{"formula": "rock-salt LaSe", "xc": "PBEsol", "λ": 0.370, "electron mean free path (EMFP) at 300 K [nm]": 6.864, "lab value": "electron–phonon coupling constant = 0.42 (by McMillan's formula, quoted in Table S2 with specific-heat data)"}
{"formula": "NiIn2", "sg": "I4/mcm, #140", "xc": "LDA", "V/N [Å³/atom]": 17.5}
{"formula": "Ti2HfCN2", "sg": "I4/mmm, #139", "xc": "LDA", "density of states within about 0.2 eV of the Fermi energy [states/eV per atom]": 0.357}
{"formula": "wurtzite SiC", "case": "at p = 20 GPa", "xc": "PBEsol on HSE06 bands+SOC", "μ_n (directional avg., T = 300 K) [cm2/V·s]": 1550, "μ_e in the basal plane at 300 K [cm2/V·s]": 1410, "c-axis electron mobility at 300 K [cm2/V·s]": 1828, "hole mobility μ_h at 300 K (averaged over directions) [cm2/V·s]": 108.6, "μ_h,ab (300 K) [cm2/V·s]": 115.3, "μ_h (∥ c, 300 K) [cm2/V·s]": 94.98, "lab value": "SiC (4H, P63mc) at ambient pressure: electron mobility = 1000 cm²/(V s) (along c), hole mobility = 115 cm²/(V s) (298 K), hole mobility = 120 cm²/(V s) (in the basal plane, 298 K), hole mobility = 120 cm²/(V s) (along c, 298 K); SiC (6H, P63mc) at ambient pressure: electron mobility = 400 cm²/(V s) (in the basal plane); SiC (α) at ambient pressure: electron mobility = 400 cm²/(V s) (300 K, pure material, phonon-limited)"}
{"formula": "AlBP2", "sg": "P-4m2, #115", "case": "at p = 20 GPa", "xc": "PBEsol", "remark": "without LO-TO splitting", "top zone-centre optical mode [cm-1]": 746}
{"formula": "Mg2Si", "sg": "Fm-3m, #225", "xc": "PBEsol", "minimum optical phonon frequency ω_min at the Γ point (imaginary modes negative) [cm-1]": 259.9, "orientation-averaged phonon thermal conductivity at 300 K [W m-1 K-1]": 10.48, "orientation-averaged phonon thermal conductivity at 300 K for isotopically pure material [W m-1 K-1]": 11.12, "lab value": "thermal conductivity = 8 W/(m K)"}
{"formula": "ScS", "sg": "P6_3/mmc, #194", "xc": "PBEsol", "elastic stiffness coefficient c13 [GPa]": 83.84, "elastic stiffness coefficient c33 [GPa]": 203.8, "elastic stiffness coefficient c44 [GPa]": 93.95, "free-carrier plasma energy averaged over all directions [eV]": 4.028, "ω_p (basal plane) [eV]": 3.717, "unscreened plasma frequency along c [eV]": 4.586}
{"formula": "wurtzite GaP", "sg": "P63mc", "xc": "PET-OMAD-S (machine-learned potential)", "elastic stiffness coefficient c44 [GPa]": 37.10, "Hill-averaged Poisson ratio": 0.259, "empirically estimated Vickers hardness [GPa]": 6.702, "v_L (polycrystal) [km s⁻¹]": 5.726, "S-wave velocity of the polycrystalline material [km s⁻¹]": 3.267, "Debye temperature (elastic) [K]": 397.5, "lab value": "GaP (F-43m): Poisson's ratio = 0.244 (isotropic average of measured elastic constants), Knoop hardness = 9.5 GPa, longitudinal speed of sound = 6.32 km/s (298 K), transverse speed of sound = 3.75 km/s; GaP (sphalerite, F-43m): Debye temperature = 446 K"}
{"formula": "TiTaW2", "sg": "P4/mmm, #123", "xc": "PBE+rVV10L", "formation energy from the elements [eV atom⁻¹]": 0.00}
{"formula": "fluorite-type NbH2", "sg": "Fm-3m", "case": "-2.4% uniaxial strain along [001]", "xc": "PET-OMat-S (machine-learned potential)", "minimum optical phonon frequency ω_min at the Γ point (imaginary modes negative) [cm-1]": 1076}
{"formula": "Rb2ClF", "sg": "P4/mmm", "xc": "r2SCAN", "remark": "doubtful: it includes the strain energy of another functional's geometry", "E_mix (ref. RbCl and RbF, both Fm-3m) [meV atom⁻¹]": 108.3}
{"formula": "zinc-blende AlAs", "sg": "F-43m", "case": "+2.25% uniaxial strain along [111]", "xc": "PBEsol", "theoretical energy gap [eV]": 1.26, "lab value": "unstrained AlAs (F-43m): band gap = 2.16 eV"}
{"formula": "MgZnTe2", "sg": "P-4m2, #115", "case": "biaxial ε_∥ = +1%, (001) plane", "xc": "PET-OMAD-S (machine-learned potential)", "V/N [Å³/atom]": 30.8}
{"formula": "rutile SnO2", "sg": "P42/mnm", "xc": "PBEsol", "V/N [Å³/atom]": 12.2, "lab value": "volume = 11.97 Å³/atom (diffraction)"}
{"formula": "SrAl4", "sg": "Fmmm, #69", "xc": "PET-OMAD-S (machine-learned potential)", "V/N [Å³/atom]": 21.7}
{"formula": "Ta2NbCN2", "sg": "Amm2, #38", "xc": "r2SCAN", "theoretical energy gap [eV]": 0.00}